At the r2SCAN+rVV10 level, tetragonal Pb1 Te1 Tm2 in I41/amd shows an enthalpy of formation of -1.12 eV/atom.
According to RPBE, the (001) surface plane of orthorhombic B1 Hf4 N2 in Cmcm (remark: on (001), next to Hf) has an activation barrier E_a for CO(ads) dissociation calculated with the RPBE functional of 0.66 eV, an E_ads(dissociated CO, adjacent fragments, RPBE) of -4.21 eV and an E_TS for CO dissociation in RPBE of -1.756 eV.
According to r2SCAN, triclinic Al3 Fe4 in P1 has a K_0 of 134 GPa.
At the r2SCAN level, the (100) surface plane of tetragonal Ca2 La1 N1 Sn1 in P4/mmm shows a surface formation energy of 1.07 J/m2.
At the HSE06 level, monoclinic ScVO4 (scandium vanadate) in P2/c shows an average volume per atom of 10.2 A^3/atom. Experimentally, ScVO4 (I41/amd) has a volume of 11.72 Å³/atom (diffraction).
At the r2SCANh level, cubic O32 Sn3 Sr24 Zr1 in Pm-3m shows a net magnetization of 0.00 μ_B/atom.
At the r2SCAN level, orthorhombic Al2 Fe3 W1 in Cmmm shows a shear modulus of elasticity of 141 GPa and an elastic modulus of 335 GPa.
According to r2SCAN, YFe4Ge2 in Pnnm has a K_0 of 118 GPa.
According to r2SCAN, orthorhombic In24 O56 Pa1 V7 in Fmm2 has an enthalpy of formation of -2.04 eV/atom.
According to r2SCAN+rVV10, the (1-10) surface plane of triclinic Al1 Cu2 In1 S2 Se2 in P1 has a surface formation energy of 0.63 J/m2.
According to r2SCAN, cubic Pd1 Ti6 Zn1 in Pm-3 has a computed energy gap of 0.00 eV.
According to r2SCAN, the (213) surface plane of tetragonal Al2 Ni1 in I4/mmm (non-spin-polarized) has a surface formation energy of 1.80 J/m2.
At the r2SCANh level, tetragonal Ca16 Ge15 N32 Si1 in I-4 shows a computed band gap with SOC of 4.19 eV, a crystal density of 4.41 g/cm3 and an energy relative to the most stable decomposition products of 10 meV per atom.
According to r2SCAN+rVV10, orthorhombic Ba2 Ga1 Ge1 in Amm2 has an enthalpy of formation of -0.63 eV/atom.
At the HSEsol level, delafossite CuScO2 in R-3m shows a computed energy gap of 3.56 eV. In the lab, it shows an optical gap of 3.88 eV (3-layer polytype, powder, UV-vis absorption spectra).
At the r2SCAN+rVV10 level, trigonal Al1 Si3 W2 in P3112 shows a net magnetization of 0.00 μ_B/atom.
According to r2SCAN+U+rVV10, monoclinic vanadium dioxide in P21/c (remark: the magnetic order is undecided) has a maximum atomic magnetic moment μ_max of 0.82 Bohr magnetons, a net magnetization of 0.40 T and an energy gain of the FM state over the most stable alternative spin configuration of 0.0 meV per magnetic atom.
At the r2SCAN level, rhombohedral Al3 V1 Zr2 in R-3m shows a shear modulus of elasticity of 94 GPa and an elastic modulus of 223 GPa.
At the r2SCAN level, a neutral Y monovacancy in tetragonal Al8 Ir1 Y2 in P4/mmm (at the Y-rich extreme) shows a defect formation energy of 2.85 eV.
According to r2SCAN, the (100) surface plane of Ruddlesden–Popper SrNd2Al2O7 has a surface formation energy of 1.54 J/m2.
According to r2SCAN, cubic In1 O1 Y3 in Pm-3m has a net magnetization of 0.00 μ_B/atom.
At the r2SCAN level, orthorhombic Cu1 O4 Ru1 in Pnc2 shows a maximum atomic magnetic moment μ_max of 1.03 Bohr magnetons, a net magnetization of 0.00 T and a modulus of the electron spin polarization P(E_F) of 0.00 %.
According to r2SCAN+rVV10, triclinic Ag2 Cd1 S1 Se3 Sn1 in P1 has a shear modulus of elasticity of 12 GPa and an elastic modulus of 33 GPa.
At the HSE06 level, CaAl2S4 in P-3m1 shows a computed minimum direct energy gap of 2.73 eV. Measurements on CaAl2S4 (Fddd) find a band gap of 4.63 eV (single crystal, 300 K, optical energy gap).
According to r2SCAN, the (0001) surface of YPt2Zn3 in P6/mmm has a surface formation energy of 1.50 J/m2.
According to r2SCAN, CaLa8Ir4 in I4/m has an average volume per atom of 28.7 A^3/atom.
At the r2SCAN level, monoclinic Co5 O8 in C2/m shows a crystal density of 5.68 g/cm3, an energy relative to the most stable decomposition products of 73 meV per atom, a cohesive energy E_c of 4.77 eV/atom and an electronic DOS g(E_F) of 0.24 per eV per atom.
According to r2SCAN, the (112) surface of NpRuGa2 in Cmcm (remark: on (112), O next to Np, H to Ru) has a DFT-r2SCAN energy of side-by-side H2O dissociation products of -1.34 eV.
At the r2SCAN level, Ti7W6O30 in P3 shows a K_0 of 91 GPa.
According to r2SCAN0, rhombohedral Ca1 O16 Sr1 Zr7 in R3 has a computed energy gap of 6.84 eV.
According to r2SCAN, the (210) surface plane of tetragonal Ca7 Ge3 N2 in I4/mmm has a work function Φ of 2.27 eV.
At the r2SCAN level, monoclinic F7 Sb2 in P21/m shows an elongation ratio of the Wulff shape of 1.04, a Wulff shape flatness of 1.453, a surface area fraction of the dominant form on the equilibrium crystal shape of 47 %, a Wulff-averaged surface energy of 0.16 J/m2, a formation energy of a 5-nanometer particle of -2.467 eV/atom and a sphericity (Wulff construction) of 0.87.